First-principles data

Task: estimate the DFT (PBE) result for La4PdO7 in C2/m.
Answer: density 6.80 g/cm³, energy above competing phases 24 meV/atom and cohesive energy 6.47 eV/atom

Q: What does r²SCAN+rVV10 give for LiScZr2Se6 in P-31m?
A: The calculated band gap is 0.82 eV.

Q: What does r²SCAN+U give for Ba3Fe4MoO12 in R3?
A: The largest atomic moment is 4.01 μB, the magnetisation is 0.00 T and the lead of parallel spins over the best other order is -154 meV per magnetic atom.

Task: estimate the DFT (PBE) result for manganese antimony telluride (MnSb2Te4) in R-3m, #166.
Answer: density 6.06 g/cm³, energy above competing phases 35 meV/atom and cohesive energy 2.82 eV/atom

Q: What does DFT (PBE) give for Ti3PtB4 in P-6m2, #187 (ISPIN = 1)?
A: The density is 7.54 g/cm³, the cohesive energy is 6.74 eV/atom and the states at Fermi level is 0.58 per eV per atom.

Task: estimate the r2SCAN meta-GGA result for Gd2ZnSb4 in P-4m2, #115.
Answer: largest atomic moment 7.09 μB, magnetisation 0.00 T, size of the spin polarisation at Fermi level 0.0 % and lead of parallel spins over the best other order -6 meV per magnetic atom

Task: estimate the r2SCAN meta-GGA result for LiGa3 in Pm-3m, #221.
Answer: bulk modulus 56 GPa

Q: What does r2SCAN meta-GGA give for Li3MnN2 in I-42d?
A: The energy of formation is -0.57 eV per atom.

Q: What does HSE06 hybrid DFT give for scheelite-type KOsO4?
A: The volume is 17.9 Å³ per atom.

Q: What does r²SCAN+U give for CeScPaO6 in Cmcm, #63?
A: The net moment is 0.00 μB per atom.

Task: estimate the r2SCAN meta-GGA result for half-Heusler LuNiSb.
Answer: bulk modulus 106 GPa

Q: What does r2SCAN meta-GGA give for FeRhO4 in Cmmm, #65?
A: The net moment is 0.00 μB per atom.

Task: estimate the r2SCAN meta-GGA result for KVBr3 in P21/c.
Answer: energy of formation -1.58 eV per atom

Task: estimate the r²SCAN+rVV10 result for Rb2La2ZnTe5 in P2_1/m, #11.
Answer: density 4.81 g/cm³, energy above competing phases 42 meV/atom and cohesive energy 3.89 eV/atom

Q: What does DFT (PBE) give for SmHoIn2O6 in Amm2 (gap: HSE06, wavelength: 589, thickness: 500) (remark: 4f levels left out)?
A: The calculated Kane energy of the transition across the least direct gap is 1.64 eV.

Task: estimate the r²SCAN+U result for Mn2TiRuO6 in R3, #146.
Answer: density 5.40 g/cm³

Experimentally, Sb2O3 (Fd-3m) has a volume of 17.10 Å³/atom (diffraction).
Task: estimate the DFT (PBE) result for antimony trioxide (Sb2O3) in P-3m1, #164.
Answer: volume 14.5 Å³ per atom

Q: What does r²SCAN+U give for cobalt metaborate (CoB2O4) in Imm2, #44?
A: The volume is 8.4 Å³ per atom.

Q: What does HSE06 hybrid DFT give for MgHf2CN2 in P-3m1, #164?
A: The energy of formation is -1.32 eV per atom.

Experimentally, CrN (Fm-3m) has a Young's modulus of 400 GPa (298 K).
Q: What does DFT (PBE) give for CrN in P63/mmc?
A: The shear modulus is 237 GPa and the Young's modulus is 581 GPa.

Task: estimate the r2SCAN meta-GGA result for BaSrSiO4 in Pnma, #62.
Answer: energy of formation -3.29 eV per atom

Q: What does r²SCAN+rVV10 give for NaCuFe2S4 in Cm?
A: The energy of formation is -0.65 eV per atom.

Task: estimate the r²SCAN+U result for barium monoferrite (BaFe2O4) in I-4, #82.
Answer: energy of formation -2.10 eV per atom

Experiment gives KBr (Fm-3m) a band gap of 7.6 eV.
Q: What does HSE06 with spin-orbit coupling give for rock-salt KBr in Fm-3m?
A: The band gap with spin-orbit coupling in HSE06 is 5.50 eV, the split-off energy of the valence edge in HSE06 is 0.529 eV, the spin splitting at the valence edge in HSE06 is 0.000 meV, the Rashba coefficient of the valence edge in HSE06 is 0.00 eV Å, the spin splitting at the conduction edge in HSE06 is 0.000 meV and the Rashba coefficient of the conduction edge in HSE06 is 0.00 eV Å.